Simulation summary

formula & space group & case & experiment & functional & remark & result \\
\hline
SnSiO$_4$ & I4$_1$md, no. 109 & - & - & PBEsol & - & heat of formation -2.17 eV per atom \\
NiTiGe & F$\bar{4}$3m, no. 216 & on the lattice of TiNiSn & - & LDA & - & maximum local spin moment 0.000 μB \\
Si$_2$N$_2$O & Cmc2$_1$, no. 36 & at 12 GPa & Si2N2O (Cmc21) at ambient pressure: shear modulus 90.6 GPa (polycrystal, 100% dense, ultrasonic pulse-echo overlap and resonance), Young's modulus 222 GPa (ceramic, hot pressed with 5 wt% MgO, 99% dense), Poisson's ratio 0.2 (ceramic, hot-pressed) & PBEsol & - & hole effective mass (harmonic mean over directions) 1.362 m_e; Hill shear modulus 87.78 GPa; VRH-averaged elastic modulus E 204.6 GPa; Poisson's ratio ν$_H$ in the Hill approximation 0.165; longitudinal sound speed in the polycrystalline material 8.382 km/s \\
TiMo$_3$N$_4$ & Pm$\bar{3}$m, no. 221 & - & - & PBEsol & doubtful & DOS near E$_F$ (about ±0.2 eV) 0.720 states/eV per atom \\
AlYN$_2$ & P3m1, no. 156 & -3% biaxial strain in the (0001) plane & - & HSE06@PBE & - & calculated electronic band gap 2.87 eV \\
rock-salt SrS & Fm-3m & at 2 GPa & SrS (Fm-3m) at ambient pressure: volume 27.14 Å³/atom (diffraction) & PBE & - & volume 26.8 A^3/atom \\
rock salt CaS & Fm$\bar{3}$m, no. 225 & +0.8% biaxial strain in the (001) plane & unstrained CaS (Fm-3m): volume 23.03 Å³/atom (diffraction) & PBEsol & - & volume 22.6 A^3/atom \\
PdHfSi & F$\bar{4}$3m, no. 216 & - & - & PBEsol & - & ρ 9.631 g/cc; average nearest-neighbor distance 2.598 Å; unit-cell parameter a 5.999 Å; Si-site bond length averaged over the 4 nearest neighbours 2.598 Å \\